DFT results

rhombohedral InTl (R-3m, no. 166), (11-20) face, t$_{film}$ = 5.2 Å / revPBE / surface energy 0.28 J/m²
TiSnSe4 (P-3m1), Sb substituting for Se (next to 3 Ti), 1 in 16 / PET-OMAD-S (machine-learned potential) (remark: doubtful: it includes the strain energy of another functional's geometry) / substitution energy 1.63 eV
IrPtGe2 (Pmn21), (100) surface, 3.7 Å film / MACE-MPA-0 (machine-learned potential) / surface energy 0.88 J/m²
monoclinic Mo$_2$Nb$_2$Se$_3$S$_3$ (Pm, no. 6) / WC (remark: doubtful: it includes the strain energy of another functional's geometry) / energy of mixing from NbMoSe3 and NbMoS3 in the P21/m structure 12.85 meV/atom
orthorhombic SrI$_2$ (Pnma, no. 62) / GLLB-SC / computed band gap 6.62 eV
CsGeI3 (R3m) / PET-OMAD-S (machine-learned potential) / volume 40.7 Å³ per atom [measured: volume = 42.79 Å³/atom (293 K, diffraction)]
Ba2CaMoO6 (I4/m), F substituting for O (6-fold site), 16.7% F / LDA / net spin moment of the cell 0.954 μB / largest spin moment on one atom 0.665 μB
monoclinic InScN$_2$ (C2/m, no. 12) / GGA-PBEsol / bulk modulus 195 GPa
In3GaP3As (R3m), neutral P-on-Ga antisite, 32-atom cell, from the pure elements / LDA (remark: doubtful: it includes the strain energy of another functional's geometry) / formation energy 1.98 eV
TiO$_2$-II, (100) face, t$_{film}$ = 6.8 Å / GGA-PBEsol / mean distance to the nearest neighbour 1.834 Å / distance between the film's outermost nuclei 6.580 Å / shortest distance between two atoms 1.770 Å
InGaSe2 (R3m), sheet, 3 layers / PBE+D3 (remark: doubtful) / ionization potential 5.66 eV
cubic Ca$_6$SiCO$_2$ (Fm-3m, no. 225) / MACE-MPA-0 (machine-learned potential) / shear modulus (Hill average) 40.62 GPa / Young's modulus (Hill average) 100.0 GPa / highest zone-centre vibration of the computed cell 368.0 cm⁻¹ / Poisson's ratio (Hill average) 0.231 / longitudinal speed of sound in a polycrystal 6.766 km/s / transverse speed of sound in a polycrystal 4.002 km/s